When γ-CuBr is calculated with PBE+D3, the volume is 23 Å³ per atom. In the lab, it shows a volume of 23.09 Å³/atom (diffraction). We ran DFT (r2SCAN) on A15 Mo3Si (Pm-3n) and found that its volume is 15 Å³ per atom. In experiments on Mo3Si (Pm-3n), the volume is 14.58 Å³/atom (diffraction). When NiAs-type CuSn (P63/mmc) is calculated with DFT (PBEsol), the density is 8.270 g/cm³, the mean distance to the nearest neighbour is 2.588 Å, the lattice constant a is 4.118 Å, the lattice constant c is 4.984 Å and the mean distance from the Cu site to its 8 nearest neighbours is 2.636 Å. When it is measured, a = 4.19, c = 5.086 Å (diffraction). When antiperovskite Sc3InC (Pm-3m) is calculated with DFT (PBEsol), the formation energy is -0.7 eV per atom.